SiCO4 [C2] by r²SCAN -> CBM effective mass 0.58 m_e
Ca3Ru2O7 [I4/mmm] by r²SCAN -> DOS within ~0.4 eV of E$_F$ 0.224 states/eV per atom, spin polarization P close to the Fermi level -78.53 %, largest local magnetic moment (spin contribution) 1.450 μB; vs measured: Ca3Ru2O7 (orthorhombic bilayer Ruddlesden-Popper, Cmc21): ordered moment 1.95 μB (single crystal, for Ru, vibrating sample magnetometry)
pyrite-type SnO$_2$ by rigid-ion Morse (force field) -> volume per atom 11.1 Å³ per atom; vs measured: SnO2 (P42/mnm): volume 11.92 Å³/atom (diffraction)
CaMoSe2Cl [I-4m2, no. 119] by PET-OMat-S (machine-learned potential) -> volume per atom 27.4 Å³ per atom
W$_3$MoSe$_7$Te [P3m1, no. 156], +3% axial strain in the [1$\bar{1}$00] direction by PBE0@PBE -> calculated lowest direct bandgap 2.147 eV
NbReB [Fmmm] by GGA-PBEsol -> volume per atom 12.2 Å³ per atom
BaSrHfTiO$_6$ [Pmm2, no. 25] by GW (G0W0 from PBE) -> calculated lowest direct bandgap 4.333 eV
MgGa2S2Se2 [C2], +2.25% biaxial strain in the (001) plane by HSE06@PBE -> calculated lowest direct bandgap 3.130 eV
GaInPSb [Pmm2, no. 25], biaxial ε$_∥$ = +2%, (001) plane by PET-OMAD-S (machine-learned potential) -> total energy per atom referenced to zero strain 4.714 meV atom⁻¹, average in-plane stress (tensile positive) 1.378 GPa
WSSe [P$\bar{6}$m2, no. 187], ε$_{biax}$ = -3% in the (0001) plane, all other strains zero by vdW-DF-cx -> calculated VBM–CBM gap 0.90 eV; vs measured: WSSe (P3m1): optical gap 1.89 eV (film, 1 layer, 4 K, reflectance contrast and photoluminescence)
ordered AlSe$_{0.5}$S$_{0.5}$ [P$\bar{6}$m2, no. 187] by PBE+D3(BJ) -> mass density 2.982 g cm⁻³, avg. NN distance r$_{NN}$ 2.383 Å, lattice constant a 3.638 Å, c lattice constant 16.03 Å, average distance from the Al site to its 4 nearest neighbors 2.428 Å
Ag8S [F-43m] by DFT-LDA -> formation enthalpy 0.35 eV atom⁻¹
PbSe [Pm-3m] by PET-MAD-S 1.6 (machine-learned potential) (remark: doubtful: it includes the strain energy of another functional's geometry) -> relative total energy (Cmcm phase taken as zero) 221.8 meV atom⁻¹
Hf$_3$ZrS$_5$Se$_3$ [Cm, no. 8], biaxial ε$_∥$ = -1%, (100) plane by r²SCAN+D3(BJ) -> hole effective mass m$_h$* harmonically averaged over directions 0.293 m_e, total energy per atom referenced to zero strain 2.481 meV atom⁻¹, average in-plane stress (tensile positive) -1.697 GPa
BiSbN2F2, sheet, on the lattice of BiAsN2F2 by GGA-PBEsol (remark: doubtful) -> avg. NN distance r$_{NN}$ 1.979 Å, average distance from the Sb site to its 4 nearest neighbors 1.926 Å
Te [Pm$\bar{3}$m, no. 221] by GGA-PBE -> DOS within ~0.2 eV of E$_F$ 0.548 states/eV per atom, ⟨v$_F$⟩ 15.99 10⁵ m/s